DFT results

## Ca₂TiPbO₆ (space group Fm-3m, #225)
mBEEF results
mean atomic volume: 13.0 Å³ per atom

## Mg₃PtZn₂ (space group P4/mmm, #123)
DFT-HSE06 results
heat of formation: -0.39 eV atom⁻¹

## Ir₂Cu (space group I4/mmm, #139)
PET-OMAD-S (machine-learned potential) results
heat of formation: 0.07 eV atom⁻¹

## LaCuTe (space group P4/nmm, #129), on the lattice of LaAuTe
DFT-HSE06 results
calculated bandgap energy: 0.00 eV

## fcc iridium
DFT-r2SCAN results
mean atomic volume: 14.3 Å³ per atom
experimental value: volume 14.15 Å³/atom (diffraction)

## Li₄NBr (space group R-3m, #166)
DFT-HSE06 results
cell length a: 3.696 Å
c-axis lattice parameter: 20.51 Å
density ρ: 2.498 g/cm3
mean nearest-neighbour distance: 2.098 Å

## MgBiO3 (space group R-3), -1% biaxial strain in the (10-10) plane
DFT (LDA) results
strain energy Es: 2.087 meV per atom
mean in-plane stress σ∥ (positive = tensile): -2.431 GPa

## In₂AlGaTe₃Se (space group Cm, #8)
DFT-HSE06 results
heat of formation: -0.47 eV atom⁻¹

## Ti3SnC (space group Pm-3m)
GAM results
lowest Γ-point phonon frequency excluding acoustic modes (imaginary reported as negative): 108.8 cm⁻¹

## HgZn₄Se₂Te₃ (space group R3m, #160), -2.4% uniaxial strain along [11-20]
DFT-PBEsol results
mean atomic volume: 26.6 Å³ per atom

## Ag3AsSe4 (space group P-43m)
SevenNet-l3i5 (machine-learned potential) results
lowest Γ-point phonon frequency excluding acoustic modes (imaginary reported as negative): 21.48 cm⁻¹

## Ti₅Ir₄Al (space group P4/mmm, #123)
LDA (VWN) results
density of states within about 0.2 eV of the Fermi energy: 1.073 states/eV per atom

## In₂B₂P₃As (space group R3m, #160)
HISS results
calculated minimum direct band gap: 0.363 eV
hole conductivity effective mass (directional harmonic mean): 0.226 m_e

## MgCdInBi (space group Pmmm, #47), -2.4% uniaxial strain along [001]
DFT-HSE06 results
mean atomic volume: 25.5 Å³ per atom

## dinickel silicide (Ni₂Si) (space group Fm-3m, #225)
PET-OMat-S (machine-learned potential) results
mean atomic volume: 12.5 Å³ per atom
experimental value: Ni2Si (P63/mmc): volume 10.22 Å³/atom (diffraction)

## Nb₆GePt (space group Pm-3, #200)
PET-OMat-S (machine-learned potential) results
mean atomic volume: 17.4 Å³ per atom

## Ta₃W₅ (space group P4/mmm, #123)
DFT (LDA) results
remark: doubtful: it includes the strain energy of another functional's geometry
heat of formation: -0.10 eV atom⁻¹

## La₃AgN₃ (space group P4/mmm, #123)
vdW-DF results
heat of formation: -1.28 eV atom⁻¹

## Hf₃TiCN₃ (space group P4/mmm, #123)
PBEsol+DMFT results
max. long-lived d moment (PM state): 0.049 μB
largest instantaneous d-shell magnetic moment: 1.463 μB
quasiparticle mass enhancement 1/Z: 1.048

## Ir₁₀NiPt (space group I4/mmm, #139)
r2SCAN+rVV10 results
mean atomic volume: 13.9 Å³ per atom

## C11b Zr₂Pd, +4.5% shear strain between [110] and [001]
DFT-PBEsol results
density of states within about 0.2 eV of the Fermi energy: 0.672 states/eV per atom
mean magnitude of the group velocity on the Fermi surface: 4.263 10⁵ m/s
strain energy Es: 8.309 meV per atom
shear stress component: 3.053 GPa

## WSTe (space group F-43m, #216)
DFT-r2SCAN results
density of states within about 0.4 eV of the Fermi energy: 0.640 states/eV per atom

## MgZn₃Se₂Te₂ (space group P3m1, #156), -2.4% biaxial strain in the (0001) plane
PBEsol0 results
calculated minimum direct band gap: 2.161 eV

## Rh2CdIn (space group P4/mmm)
PET-OMat-S (machine-learned potential) results
bulk modulus B: 140 GPa